First-principles data

r2SCAN run on CuNi3 (C2/m), Fe replacing Ni (next to 4 Cu and 8 Ni), sublattice concentration 1/27 (remark: doubtful: it includes the strain energy of another functional's geometry) finished: substitution energy = -0.3 eV
r2SCAN run on Cd3Mg2Se2Te3 (Imm2), neutral Te-site vacancy (next to 4 Mg), pure-element reservoirs, 30-atom supercell finished: E_f = 4.0 eV
r2SCAN+D3(BJ) run on Nb2Te (P4/nmm) finished: electronic density of states near the Fermi level (within about 0.4 eV) = 0.624 states/eV per atom
HSE06 run on Hf3PdRu2, (101)-oriented film, slab thickness ca. 12 Å, Miller indices {310} in the underlying cubic lattice, Os substitution at the outermost Ru positions finished: work function φ = 3.6 eV
r2SCAN run on AgPt (Pmmn), (010) surface, d_slab = 4.7 Å finished: work function φ = 5.2 eV
rVV10 run on CF2Sc2 (P-3m1) finished: computed smallest direct gap = 1.383 eV
PET-MAD-S 1.6 (machine-learned potential) run on ordered AgTe0.5S1.5 (Cc) finished: mean atomic volume = 24 Å^3/atom [experimental value: volume = 22.90 Å³/atom (diffraction)]
r2SCAN run on B2TiW (Amm2), neutral Ti-site vacancy, 28 atoms per supercell finished: electronic density of states near the Fermi level (within about 0.4 eV) = 0.289 states/eV per atom
LDA run on MnNi3Ga (C2/c), (110) surface, 7.8 Å film (remark: doubtful: it includes the strain energy of another functional's geometry) finished: γ_surf = 2.5 J m⁻²
LAK run on C3N4Nb3Ti4 (I4mm) (remark: doubtful: it includes the strain energy of another functional's geometry) finished: formation energy per atom = -1.3 eV per atom
optB88-vdW run on PtSe4Sn (P-3m1), W replacing Sn, sublattice concentration 1/4 finished: electronic density of states near the Fermi level (within about 0.4 eV) = 0.342 states/eV per atom
HISS+SOC run on Cu2RhSc3, (10-10)-oriented film, slab thickness ca. 8 Å, Miller indices {211} in the underlying cubic lattice, Au substitution at the outermost Cu positions finished: work function φ = 3.6 eV
vdW-DF3-opt2 run on BaMg2NO8P (P3) finished: mean atomic volume = 14 Å^3/atom
HISS run on CrPd14Te (P4/mmm), neutral Te-on-Pd antisite defect (site 3 of 5), 32 atoms per supercell (remark: doubtful) finished: total spin magnetic moment of the cell = 7.676 Bohr magnetons
vdW-DF-C09 run on AsCuSe (Pnma), neutral Cu interstitial, 24 atoms per supercell finished: electronic density of states near the Fermi level (within about 0.4 eV) = 0.186 states/eV per atom
LDA run on Ru2IrO6, (0001) film, about 8 Å thick ({111} on the underlying cubic axes), with Se for the outermost O finished: electronic density of states near the Fermi level (within about 0.2 eV) = 0.622 states/eV per atom, spin polarization near the Fermi level = -37.54 %, maximum atom-resolved spin moment = 1.233 Bohr magnetons
PET-OMat-S (machine-learned potential) run on PbCd5S6 (Pm), neutral S vacancy (site 4 of 6), 24-atom cell, from the pure elements finished: E_f = 2.7 eV
HSE06 run on Y3ZnAl2 (P-3m1) finished: electronic density of states near the Fermi level (within about 0.4 eV) = 0.385 states/eV per atom
PBEsol+DMFT run on TaMnIr2 (P4/mmm) finished: largest local d moment surviving at long times in the paramagnet = 1.982 Bohr magnetons, maximum equal-time d-shell moment = 2.661 Bohr magnetons
HSE06 run on ordered InP0.4As0.6 (C2), (100) surface, d_slab = 4.7 Å finished: computed smallest direct gap = 0.827 eV [experimental value: InP0.4As0.6 (alloy, F-43m): band gap = 0.79 eV (film, 77 K, photoluminescence)]
LDA run on CuGePSe (R3m), (11-20) surface, d_slab = 13.4 Å finished: work function φ = 4.9 eV
HSE06 run on calcium oxide (P63/mmc), (11-20) surface, d_slab = 9.9 Å finished: electron affinity (EA) = 1.1 eV [experimental value: CaO (Fm-3m): electron affinity = 0.8 eV (approximate)]
r2SCAN run on MgNb2O8Zr (P2), neutral O-site vacancy (site 3 of 4), 48 atoms per supercell finished: maximum atom-resolved spin moment = 0.419 Bohr magnetons
PBEsol run on χ-Co3W, Ge replacing W, sublattice concentration 1/6 finished: electronic density of states near the Fermi level (within about 0.4 eV) = 0.956 states/eV per atom, spin polarization near the Fermi level = -1.23 %, maximum atom-resolved spin moment = 0.073 Bohr magnetons